Simulation summary

compound & symmetry & case & functional & remark & largest on-site spin moment [μ_B] & lab value \\
\hline
BiCrO3 & R32 & - & AM05+U & - & 2.964 & BiCrO3 (C2/c): ordered moment = 2.55 μB (for Cr, by neutron diffraction) \\
Pb5Sn3Se8 & P2/m & neutral point defect V_Se (site 3 of 5), 32-atom supercell & DFT-PBEsol & - & 0.005 & - \\
CdCl2-type NiCl2 & R-3m & freestanding sheet, 3-layer & WC & - & 1.458 & - \\
FeCoP2S6 & C2 & - & rev-vdW-DF2 & - & 2.967 & - \\
FeAlF5 & Immm & - & DFT-PBE & - & 3.335 & - \\
beta-TiCl3 & P6_3/mcm & neutral point defect Cl_i, 24-atom supercell & DFT (LDA) & - & 0.000 & - \\
CuCrS2(11-20) & R3m & thickness t = 3.5 Å & DFT-PBEsol & - & 2.535 & - \\
alpha-BiFeO3 & - & - & revPBE & - & 3.762 & ordered moment = 3.75 μB (R3c, for Fe) \\
half-Heusler GdPtBi & - & - & DFT-HSE06 & - & 6.917 & ordered moment = 7.6 μB (half-Heusler (MgAgAs type), for Gd, 0 K, neutron powder diffraction) \\
BiAsFeAlO6 & R3 & - & LAK & - & 4.183 & - \\
Na2FeCoF6 & C2/m & - & AM05 & - & 3.693 & - \\
Pr2O3(0001) & P-3m1 & thickness t = 5.9 Å & DFT-r2SCAN & - & 1.863 & - \\
KMgNiO6I(11-20) & P312 & thickness t = 10.4 Å & DFT-r2SCAN & - & 0.916 & - \\
ordered MnTe0.5Se0.5 & R-3m & - & DFT-PBE & - & 4.125 & - \\
Mn2V2O7 & C2/m & - & LDA+U & - & 4.399 & Mn2V2O7 (alpha, triclinic, P-1): ordered moment = 5.19 μB (single crystal, for Mn, 4 K, single-crystal neutron diffraction refinement) \\
Ba2MnSnO6 & P-3m1 & - & AM05+U & - & 3.155 & - \\
Rb2MnS2 & Ibam & - & DFT-PBE & not the ground state & 4.075 & - \\
shandite-type Co3InSnS2 & - & point defect Sb_Sn, substituted fraction x = 1/4 & DFT-PBE & - & 0.094 & - \\
FePb2TaO6 & Fm-3m & - & DFT-PBEsol & - & 3.896 & FePb2TaO6 (alloy, R3m): ordered moment = 3.08 μB (for Fe, 10 K, neutron powder diffraction) \\
CrAu4 & I4/m & (110) surface, 9.2 Å film & DFT-PBE & doubtful: differences from other cells or methods may come from unequal k-meshes, smearings or other settings & 3.580 & - \\
HfTi3O8 & Cmmm & N substituting for O (site 2 of 3), 6.25% N & DFT-PBEsol & doubtful & 0.232 & - \\
MnSe & R-3m & - & DFT (LDA) & - & 4.218 & - \\
KFeTe2 & C2/c & under +3% of biaxial strain in the (010) plane & DFT-HSE06 & - & 3.556 & - \\
GeCrTe3 & - & sheet & DFT-PBE & - & 2.986 & - \\